According to DFT-HSE06, LiGdMo₂O₈ (lithium gadolinium molybdate) (P2/c, monoclinic) has a theoretical minimum vertical gap between the valence and conduction bands of 4.42 eV and a theoretical Eg^SOC of 4.41 eV.
At the DFT-HSE06 level, Cs₃Ga₂AsSe₃ (Pnma, orthorhombic) shows a theoretical minimum vertical gap between the valence and conduction bands of 2.30 eV and a theoretical Eg^SOC of 2.30 eV.
At the DFT-r2SCAN level, RhIr₇BeHgAl₆ (P4/nmm, tetragonal) shows a density of 13.86 g/cm3, a decomposition energy (negative if stable) of 68 meV per atom, a cohesive energy (E_coh) of 5.89 eV/atom and a density of states at the Fermi level of 0.19 per eV per atom.
At the DFT-r2SCAN level, a neutral vacant Te site (VTe) in Ba₄SiTe₂ (I4̄2d, tetragonal) (at the Te-rich extreme) shows a formation enthalpy of 4.51 eV.
According to DFT-r2SCAN, CuGaTeS (Cc, monoclinic) has a hydrogenic donor binding energy of 11.4 meV, a hydrogenic donor radius of 51.7 Å and an ε_static (point-charge screening) of 12.2.
At the DFT-r2SCAN level, the (011) surface of CuP15 (P21/m) shows a surface energy of 0.10 J/m2.
At the the study of adsorption in HSE06+D4 (starting from r2SCAN's structures) level, the (01-12) surface of TiV4MoO9 (P321) (remark: on one of two sides that nearly tie) shows a ΔE_ads of H (HSE06-D4) of -0.24 eV.
According to DFT-r2SCAN, ThGe (P6₃/mmc, hexagonal) has an average energy of a set of vacancies of 2.99 eV.
At the DFT-HSE06 level, Ba12Sr4Ca7Mo8O45(BO3) (P1) (remark: the magnetic order is undecided) shows a largest local moment of 0.41 μ_B and a spontaneous magnetization of 0.01 T.
According to DFT-r2SCAN, Be2SnGe2As2Te (P-4m2) has an elastic shear modulus of 45 GPa and an E-modulus of 110 GPa.
At the r2SCAN+rVV10 level, Mg₃₀HgZnSe₃₂ (Pm3̄m, cubic) shows a heat of formation of -1.39 eV/atom.
Experiment gives ScCl3 (R-3) a volume of 26.11 Å³/atom (293 K, diffraction). According to r2SCAN+D4, ScCl3 (P63/mmc) has an atomic volume of 30.1 A^3/atom.
According to DFT-r2SCAN, Sc7O6N2 (Cmcm) has a heat of formation of -3.15 eV/atom.
According to r2SCAN+rVV10, LiHg₁₀MoSe₄S₈ (P1, triclinic) has a theoretical band-gap energy of 0.00 eV.
At the DFT-r2SCAN level, MgVRh2 (Fm-3m) shows an average surface energy of the equilibrium crystal shape of 1.65 J/m2, a flatness of the equilibrium crystal shape of 1, a Wulff shape elongation of 1 and an energy of formation for a particle 5 nanometres in size of -0.272 eV/atom.
At the an optimally tuned hybrid (PBE-based, with a spin-orbit correction) level, Cu₂CdSiS₄ (Pc, monoclinic) shows a theoretical band gap indirectness (E_dir − Eg) from the optimally tuned hybrid of 0.00 eV.
According to DFT-r2SCAN, TlSr₂RhNb₂O₉ (P3̄m1, trigonal) has a heat of formation of -2.54 eV/atom.
At the r2SCAN+D4 level, the (0001) surface of GeSb2Se4 (R3m) shows a surface energy of 0.15 J/m2.
At the DFT-r2SCAN level, Mo₅SiAs₂ (321) (I4/mcm, tetragonal) shows a surface energy of 1.51 J/m2.
At the r2SCAN+rVV10 level, Pt3Rh6Se16 (P2/m) (remark: metallic, and in good metals electrons carry most of the heat) shows an average sound velocity vm of 2.24 km/s, a highest acoustic velocity v_max over all propagation directions of 4.50 km/s, a minimum sound velocity over all directions of 1.64 km/s, a polycrystalline specific acoustic impedance ρv_L of 31.1 MRayl and a minimum lattice thermal conductivity at 300 K (Cahill model) of 0.57 W/m-K.
At the r2SCAN+rVV10 level, Al₃C (R3̄m, rhombohedral) shows an atomic volume of 13.3 A^3/atom.
At the DFT-r2SCAN level, Ba₃Si₂O₇ (P2₁/c, monoclinic) shows a B0 of 65 GPa.
As measured, ZnSe (F-43m) has a volume of 22.55 Å³/atom (diffraction). At the r2SCAN+rVV10 level, ZnSe (zinc selenide) shows an atomic volume of 22.4 A^3/atom.
According to DFT-r2SCAN, the (10-12) surface of Hf3Nb2Si3 (P63/mcm) has a surface energy of 2.29 J/m2.